{"compound": "tetragonal SrSnO₃", "system": "ε_biax = +1.5% in the (100) plane", "method": "LDA", "theoretical bandgap [eV]": 1.40, "experimental value": "unstrained SrSnO3 (Pnma): band gap = 3.9 eV (powder, 295 K, UV-Vis-NIR reflectance)"}
{"compound": "orthorhombic Sr₂Zn₃O₅", "space_group": "#71", "system": "at p = 4 GPa", "method": "PBEsol", "theoretical bandgap [eV]": 0.67}
{"compound": "hexagonal YScO₃", "space_group": "#194", "system": "ε_biax = +2.4% in the (101̄0) plane", "method": "HSE06", "theoretical bandgap [eV]": 4.86, "experimental value": "YScO3 (phase not stated): band gap = 5.8 eV (film, co-sputtered on Ge)"}
{"compound": "monoclinic Li₆F₅Br", "space_group": "#10", "system": "at p = 6 GPa", "method": "PBE", "theoretical bandgap [eV]": 3.80}
{"compound": "cubic Zn₃Mn", "space_group": "#221", "method": "r2SCAN", "remark": "not the ground state", "theoretical bandgap [eV]": 0.00}
{"compound": "hexagonal ordered In₀.₅Ga₀.₅Se", "space_group": "#187", "method": "PBE+D3", "theoretical bandgap [eV]": 0.37}
{"compound": "monoclinic SnSi₂O₆", "space_group": "#5", "system": "at p = 9 GPa", "method": "PBE0", "theoretical bandgap [eV]": 5.88}
{"compound": "YSc2N3", "space_group": "P-3m1", "method": "HSE06", "remark": "doubtful: the step to a band edge, which was taken from another method's bands, may not hold here", "theoretical bandgap [eV]": 0.90}
{"compound": "cubic perovskite CsCaF₃", "method": "GW (G0W0 from PBE)", "theoretical bandgap [eV]": 10.52}
{"compound": "CdGa₂O₄ spinel", "system": "biaxially strained by +1% in the (001) plane, cell otherwise fixed", "method": "PBEsol", "theoretical bandgap [eV]": 1.60, "experimental value": "unstrained CdGa2O4 (Fd-3m): band gap = 3.5 eV (powder, diffuse reflectance)"}
{"compound": "cubic K3Bi", "space_group": "Fm-3m", "method": "PBEsol", "remark": "doubtful", "theoretical bandgap [eV]": 0.25}
{"compound": "tetragonal ordered Ba₀.₅Sr₀.₅HfO₃", "space_group": "#123", "method": "HSE06", "theoretical bandgap [eV]": 5.19}
{"compound": "orthorhombic MgPbZr₂S₆", "space_group": "#25", "system": "ε_biax = +1% in the (100) plane", "method": "HSE06@PBE", "remark": "doubtful: the cells may differ in a second way, such as a distortion that only some of them made, so their differences needn't come from the stated change", "theoretical bandgap [eV]": 2.51}
{"compound": "trigonal MgZn₅O₆", "space_group": "#164", "method": "PBEsol0", "theoretical bandgap [eV]": 3.46}
{"compound": "RbKH4N2", "space_group": "Pm", "method": "HSE06", "theoretical bandgap [eV]": 3.67}
{"compound": "BiPTe2", "space_group": "P3m1", "system": "on the lattice of BiAsTe2", "method": "LDA", "theoretical bandgap [eV]": 0.00}
{"compound": "orthorhombic ordered W₀.₇₅Mo₀.₂₅Se₁.₅Te₀.₅", "space_group": "#25", "system": "+2% uniaxial strain parallel to [001]", "method": "HSE06@PBE", "theoretical bandgap [eV]": 1.14}
{"compound": "Ge5S2Se3", "space_group": "Immm", "system": "at 1 GPa", "method": "optB86b-vdW", "theoretical bandgap [eV]": 0.00}
{"compound": "trigonal Sn₂ZrSe₃Te₃", "space_group": "#156", "method": "PBE+D3(BJ)", "theoretical bandgap [eV]": 0.00}
{"compound": "tetragonal Sr₃HfSnO₇", "space_group": "#107", "method": "revPBE", "theoretical bandgap [eV]": 3.07}
{"compound": "hexagonal Pd₈Ta₃Si", "space_group": "#187", "method": "PBEsol", "theoretical bandgap [eV]": 0.00}
{"compound": "tetragonal CeMo₂CSi₂", "space_group": "#123", "system": "ε_biax = +1% in the (110) plane", "method": "PBEsol", "theoretical bandgap [eV]": 0.00, "experimental value": "unstrained CeMo2CSi2 (P4/mmm): band gap = 0 eV (a metal, no gap)"}
{"compound": "HfTa3NbC5", "space_group": "Imm2", "method": "PBE", "theoretical bandgap [eV]": 0.00}
{"compound": "trigonal ordered Sn₀.₂Si₀.₈C", "space_group": "#156", "system": "ε_biax = -2.4% in the (0001) plane", "method": "HSE06", "theoretical bandgap [eV]": 1.17}
{"compound": "ZrW2MoN4", "space_group": "P2/m", "system": "-3% biaxial strain in the (001) plane", "method": "r2SCAN", "theoretical bandgap [eV]": 0.00}
{"compound": "trigonal ordered Mg₀.₁Cd₀.₁Zn₀.₈Se", "space_group": "#156", "method": "r2SCAN", "theoretical bandgap [eV]": 1.54}
{"compound": "zinc-blende GaAs", "space_group": "F-43m", "method": "GW (G0W0 from PBE)", "theoretical bandgap [eV]": 0.96, "experimental value": "band gap = 1.42 eV (sphalerite, 298 K)"}
{"compound": "antipolar orthorhombic HfO₂", "method": "LDA", "theoretical bandgap [eV]": 3.85, "experimental value": "HfO2 (monoclinic, P21/c): band gap = 5.7 eV"}
{"compound": "trigonal ordered GaSe₀.₂₅S₀.₇₅", "space_group": "#156", "method": "PBE0@PBE", "theoretical bandgap [eV]": 2.78}
{"compound": "CuIn2O4", "space_group": "Fd-3m", "method": "HSE06", "theoretical bandgap [eV]": 0.00}
{"compound": "orthorhombic Mg₃Ti₂O₇", "space_group": "#36", "system": "ε_biax = +1.2% in the (001) plane", "method": "PBE", "theoretical bandgap [eV]": 2.93}
{"compound": "NbWO4", "space_group": "Cmmm", "system": "-2.4% biaxial strain in the (100) plane", "method": "PBE", "theoretical bandgap [eV]": 0.00}